Computed values

| crystal | space group | system | experiment | theory | remark | calculated band-gap energy [eV] |
|---|---|---|---|---|---|---|
| Ba₃CaAg₄Se₂Te₂F₄ | I4mm, tetragonal | +2.4% biaxial strain in the (001) plane | - | r²SCAN+D4 | - | 1.47 |
| Ga5AlP5As | P3m1 | - | - | HSE06 | - | 1.86 |
| HfAgZn2 | Fm-3m | on the lattice of LaAgZn2 | - | WC | - | 0.00 |
| AgCd₂AlSe₄ | Cm, monoclinic | -3% uniaxial strain along [100] | - | HSE06 | - | 1.28 |
| Sr₂InBiO₂Te₃ | Cm, monoclinic | - | - | PBEsol | - | 0.26 |
| Mg₆Rh₈ZnCd | Cmmm, orthorhombic | on the lattice of Mg6Pt8ZnCd | - | PBEsol | - | 0.00 |
| wurtzite gallium phosphide | P6₃mc, hexagonal | - | GaP (P63mc): band gap = 2.19 eV (nanostructure, film, 10 K, photoluminescence excitation) | HSE06 | - | 2.18 |
| TiMoN2 | P4/mmm | - | - | AM05 | - | 0.00 |
| La₂LiAuIn₄ | Amm2, orthorhombic | - | - | HSE06 | - | 0.00 |
| Hg₂Be₂S₃Te | P4mm, tetragonal | - | - | r²SCAN-L | - | 0.00 |
| Ni₂AgCu₅ | Pmm2, orthorhombic | -2% uniaxial strain along [100] | - | PBEsol | - | 0.00 |
| ScVFe2C | P4/mmm | - | - | HSE06 | - | 0.00 |
| Ba₃Mg₆Pt₃Ag₂Au | Fmm2, orthorhombic | - | - | HSE06 | - | 0.00 |
| C14H22CuN4 | P-1 | at 0.5 GPa | - | rVV10 | doubtful: the cell isn't fully relaxed | 0.86 |
| hexagonal rubidium hexafluoromanganate(IV) | - | spins alternating (0001) planes | - | evGW0@r²SCAN | - | 8.08 |
| NbMo₂Te₆ | C2/m, monoclinic | - | - | HSE06 | - | 0.00 |
| W₂SSe₃ | Imm2, orthorhombic | - | - | r²SCAN-L | - | 1.05 |
| Ti₂Te | C2/m, monoclinic | - | - | HSE06 | - | 0.00 |
| Cd₃SnSe₃Te | Amm2, orthorhombic | - | - | HSE06 | - | 0.00 |
| Pt₂S₂SeTe | P2₁/m, monoclinic | - | - | HSE12s | - | 0.00 |
| CeNi | Pm3̄m, cubic | - | CeNi (Cmcm): band gap = 0 eV (a metal, no gap) | HSEsol+SOC | - | 0.00 |
| La₂GeBr₂ | P3̄m1, trigonal | - | - | rev-vdW-DF2+SOC | - | 0.30 |
| zircon-type scandium vanadate | - | -3.6% uniaxial strain along [001], other dimensions held | unstrained ScVO4 (I41/amd): optical gap = 3.49 eV (77 K, lowest band of the luminescence excitation spectrum) | r²SCANh | - | 4.09 |
| Rb₂PdF₃Cl | Amm2, orthorhombic | on the lattice of K2PdF3Cl | - | LDA | - | 1.31 |